compound & space group & functional & bulk modulus B [GPa] & expt. \\
\hline
Sr$_7$AgRu$_8$F$_{48}$ & P$\bar{1}$, #2 & r2SCAN & 47 & - \\
TaP (tantalum phosphide) & I4$_1$md, #109 & r2SCAN & 215 & bulk modulus = 225 GPa (synchrotron XRD in a diamond anvil cell) \\
LiSmS2 & R-3m & r2SCAN & 49 & - \\
Bi3SiS6 & P-1 & r2SCAN+rVV10 & 35 & - \\
Ag₈Cd₄Sn₃ReSe₁₂S₄ & Cm, no. 8 & r2SCAN+rVV10 & 54 & - \\
Lu$_2$FeCo$_2$ & Immm, #71 & r2SCAN & 106 & - \\
K$_2$Pb$_2$Ge$_2$O$_7$ & P$\bar{3}$, #147 & r2SCAN+rVV10 & 47 & - \\
Fe$_2$P$_2$O$_7$ (ferrous pyrophosphate) & P2$_1$/c, #14 & r2SCAN+U & 104 & - \\
Al$_{10}$Ge$_2$O$_{19}$ & Cmc2$_1$, #36 & r2SCAN & 157 & - \\
Zr$_3$SnO$_7$ & P2$_1$, #4 & r2SCAN & 132 & - \\
BaPdGe$_3$ & I4mm, #107 & r2SCAN+rVV10 & 79 & - \\
Li$_3$Sc(BO$_3$)$_2$ & P2$_1$/c, #14 & r2SCAN & 99 & - \\
Li3Ca2 & R-3m & r2SCAN & 15 & - \\
NiAs-type cobalt arsenide & - & r2SCAN+rVV10 & 155 & CoAs (MnP-type orthorhombic, Pnma): bulk modulus = 123 GPa (high-pressure diffraction) \\
MgInGaO$_4$ & R3m, #160 & r2SCAN & 169 & - \\
Mn(BF$_4$)F & C2/c, #15 & r2SCAN+U & 25 & - \\